First-principles data

According to PBEsol, In2AsN [P-4m2] has a volume per atom of 21.1 A^3/atom.
At the PBEsol level, Ga₂AlP₂As [I4̄m2] shows an εs of 12.8.
According to PBEsol, HfNbAl₆ [Cmmm] has a DOS near EF (about ±0.4 eV) of 0.273 states/eV per atom and an alloy formation enthalpy from the I4/mmm parent compounds HfAl₃ and NbAl₃ of 8.486 meV per atom.
According to PBE, layered perovskite Sr₂TiO₄ (-2% equibiaxial strain in (001)) has a hole effective mass (harmonic mean over directions) of 1.427 m_0.
At the PET-OMAD-S (machine-learned potential) level, Hf₂TiC₃ [P3̄m1] shows a formation energy per atom of -0.95 eV per atom.
According to PBEsol, Ba₃SrS₄ [Pm3̄m] has a calculated Eg of 2.07 eV.
According to TPSS, AgPb [P4/mmm] has a DOS near EF (about ±0.4 eV) of 0.367 states/eV per atom.
At the r²SCAN level, CsZnCl₃ [Pm3̄m] shows a me* of 0.24 m_0.
According to PBEsol, HfPtSi [F4̄3m] (+1.5% equibiaxial strain in (111)) has an a of 6.087 angstrom, a density of 11.84 g/cm3, an average nearest-neighbour interatomic distance of 2.598 angstrom, a minimum distance from Si to its nearest neighbors of 2.588 angstrom, a longest Si bond length in the first coordination shell of 2.651 angstrom and a strain perpendicular to the (111) plane of -1.180 %.
At the PBEsol level, AlB2-type TaB₂ shows a volume per atom of 9.0 A^3/atom. Experiment gives it a volume of 8.81 Å³/atom (diffraction).
According to WC, AlB2-type TiB₂ has a DOS near EF (about ±0.2 eV) of 0.131 states/eV per atom.
According to r²SCAN, HfTiN₂ [P4/mmm] (1/1 SL) has a resistivity ρ at 300 K of 24.2 μΩ cm.
According to LDA, rock-salt ScS (under 2 GPa) has a calculated Eg of 0.00 eV. In experiments on ScS (Fm-3m) at ambient pressure, the band gap is 0 eV (a metal, no gap).
At the r²SCAN level, NaPF6 [Fm-3m] (+3% biaxial strain in the (001) plane) (remark: doubtful) shows a ΔE vs. the undeformed cell of 3.747 meV per atom.
At the PBEsol level, Na [Im-3m] (at 4 GPa) shows an elastic modulus C44 of 10.38 GPa and a Poisson's ratio νH in the Hill approximation of 0.392. As measured, Na (bcc, Im-3m) at ambient pressure has a Poisson's ratio of 0.342. As measured, Na (cubic, Im-3m) at ambient pressure has a C44 of 4.2 GPa (single crystal, 298 K, adiabatic).
At the PBE level, MgHgS₂ [P4̄m2] (+2% equibiaxial strain in (001)) shows a calculated lowest direct band-gap energy E_dir of 1.070 eV.
According to PBEsol, InAlN2 [P3m1] has a me* of 0.14 m_0.
At the PBEsol level, IrAgCu₂ [P3m1] (remark: doubtful) shows a ρph(300 K) along c of 13.64 μΩ cm.
At the r²SCAN level, D022 TaAl3 [I4/mmm] shows a volume per atom of 15.6 A^3/atom. As measured, it has a volume of 15.75 Å³/atom (293 K, diffraction).
According to PBE, Mg₃Be [P6₃/mmc] has a DOS near EF (about ±0.4 eV) of 0.328 states/eV per atom.
At the PBEsol level, rocksaline MgMoN₂ (under 8 GPa) shows a min. optical phonon freq. at Γ (imag. as negative) of 130.3 1/cm, a lattice thermal conductivity at 300 K, averaged over x, y and z of 67.04 W/(m K), a 300 K lattice thermal conductivity (LTC) transverse to the c axis of 82.64 W/(m K), a c-axis κ_lat at 300 K of 35.85 W/(m K) and a lattice thermal conductivity (κxx + κyy + κzz)/3 at 300 K with one isotope per element of 85.82 W/(m K).
At the PBEsol level, α-Mg shows a DOS near EF (about ±0.2 eV) of 0.428 states/eV per atom, an unscreened plasma energy averaged over polarisation directions of 7.735 eV, an in-plane Drude plasma frequency of 7.536 eV, a free-carrier plasma energy in the c direction of 8.119 eV, an orientationally averaged ρλ figure of merit of 9.336 10⁻¹⁶ Ω m² and a basal-plane resistivity scaling figure of merit (ρ0λ) of 9.667 10⁻¹⁶ Ω m².
According to PBE, hcp Cd has an average Fermi velocity of 12.24 10⁵ m/s, an unscreened plasma energy averaged over polarisation directions of 8.072 eV, an in-plane Drude plasma frequency of 7.732 eV, a free-carrier plasma energy in the c direction of 8.713 eV, an orientationally averaged ρλ figure of merit of 10.80 10⁻¹⁶ Ω m² and a basal-plane resistivity scaling figure of merit (ρ0λ) of 11.21 10⁻¹⁶ Ω m².
According to PBEsol, SnSiO₄ [I4₁md] has an isotropic aggregate VS of 4.042 km s⁻¹ and a Debye temperature from elastic constants of 623.8 K.
At the PBEsol level, TaMo₅Pt₂ [P4̄m2] shows a DOS near EF (about ±0.2 eV) of 1.082 states/eV per atom, a modulus of rigidity (Hill average) of 98.92 GPa, a Young's modulus (Voigt–Reuss–Hill average) of 265.2 GPa, an elastic modulus C11 of 521.1 GPa, an elastic modulus C12 of 167.7 GPa and an elastic modulus C13 of 159.1 GPa.
At the PBE+D3 level, Be [P6₃/mmc] shows a volume per atom of 7.6 A^3/atom. Experiment gives it a volume of 8.11 Å³/atom (diffraction).
At the rigid-ion Morse (force field) level, MgZnO₂ [P6̄m2] (-3% equibiaxial strain in (0001)) shows a volume per atom of 10.6 A^3/atom.
According to LDA, In₂PAs [I4̄2d] has a formation energy per atom of -0.21 eV per atom.
At the TPSS level, geikielite (MgTiO₃) [R3̄] shows a calculated lowest direct band-gap energy E_dir of 3.758 eV. In experiments on it, the band gap is 3.7 eV (298 K).
At the PET-OMat-S+D3(BJ) (machine-learned potential) level, LuBi₂O₄I [P4/mmm] shows a lattice thermal conductivity at 300 K, averaged over x, y and z of 4.988 W/(m K), a 300 K lattice thermal conductivity (LTC) transverse to the c axis of 6.899 W/(m K), a c-axis κ_lat at 300 K of 1.165 W/(m K) and a lattice thermal conductivity (κxx + κyy + κzz)/3 at 300 K with one isotope per element of 4.989 W/(m K).
According to PBEsol, rock-salt LiBr [Fm3̄m] has a density of 3.643 g/cm3, an average nearest-neighbour interatomic distance of 2.705 angstrom, an a of 5.410 angstrom and a mean Li-site bond distance (CN = 6) of 2.705 angstrom. Measurements on it find a density of 3.464 g/cm³ (NaCl structure) and a = 5.49 Å (NaCl structure, x-ray diffraction).
According to PBEsol, dolomite CaMgC₂O₆ [R3̄] (remark: doubtful) has a hole effective mass (harmonic mean over directions) of 3.872 m_0.